Simulation summary

- Cu₂ZnGeS₂Te₂ in Fmm2, neutral Zn_{Ge}, 32-atom supercell, referenced to the pure elements: PET-OMAD-S (machine-learned potential) formation enthalpy -0.66 eV
- U2Cu2As3O in P4/nmm: DFT-PBEsol cell parameter a 3.854 Å, c-axis length 17.63 Å [measured: a = 3.911, c = 17.916 Å]
- β-Li₃TaO₄, Re_{Ta}, substitution level 1/4: optB88-vdW computed max. energy gap near EF 2.629 eV, computed E_gap (HOMO-LUMO) 0.146 eV [measured: undoped Li3TaO4 (C2/c): smallest direct gap = 4.85 eV (diffuse reflectance)]
- FeCoNi(110) surface in P4/mmm, t_film = 3.5 Å: PBEsol+DMFT computed bandgap 0.00 eV